At the HSE level, ordered Ba₀.₂₅Sr₀.₇₅CaSb (Amm2, #38) shows an average electron effective mass of 0.27 m₀. According to HSE, ordered Ag₂GeTe₀.₅S₂.₅ (Cm, #8) has a theoretical band-gap energy of 1.59 eV. Measurements on unstrained IrO2 (rutile, P42/mnm) find a resistivity of 28 μΩ cm (single crystal, in the basal plane, 300 K, resistivity) and a resistivity of 49 μΩ cm (single crystal, along c, 300 K, resistivity). According to GGA-PBEsol, IrO2 (P42/mnm) (-3% uniaxial strain along [001]) has an ab-plane electron-phonon resistivity at 300 K of 7.069 micro-ohm cm, a phonon-limited resistivity along the c axis at 300 K of 13.19 micro-ohm cm, a λ_e-ph of 0.164 and a mean free path of electrons at 300 K of 15.29 nm. At the AM05 level, KAgPbF6 (P312) shows a heat of formation of -1.94 eV atom⁻¹. According to HSE12s, GaSb₃As₄ (P3̄m1, #164) (lattice parameters set to GaAl₃As₄ values) has a DOS within ~0.2 eV of E_F of 0.320 states/eV per atom. According to GGA-PBEsol, AuAgIn (F4̄3m, #216) (remark: without LO-TO splitting) has a highest phonon wavenumber at q = 0 (without LO–TO splitting) of 141 cm-1. According to GW (G0W0@r2SCAN), Mg₃Cd₃Se₂Te₄ (P3m1, #156) (ε_biax = +0.5% in the (0001) plane) has a theoretical band-gap energy of 2.07 eV. At the SevenNet-l3i5 (machine-learned potential) level, L12 CrNi₃ (remark: without LO-TO splitting) shows a highest phonon wavenumber at q = 0 (without LO–TO splitting) of 285 cm-1. According to RPA@r2SCAN, CsNaS (P6̄m2, #187) has a heat of formation of -1.29 eV atom⁻¹. According to MACE-MPA-0 (machine-learned potential), PdSe2F (C2221) (+1% uniaxial strain along [100]) has a softest optical mode frequency at q = 0 (negative if unstable) of 40.69 cm-1. According to GGA-PBEsol, Ni₃Sn₂Pb (R32, #155) has a softest optical mode frequency at q = 0 (negative if unstable) of 76.74 cm-1. At the LDA level, TiNb₂Mo (F4̄3m, #216) shows a theoretical band-gap energy of 0.00 eV.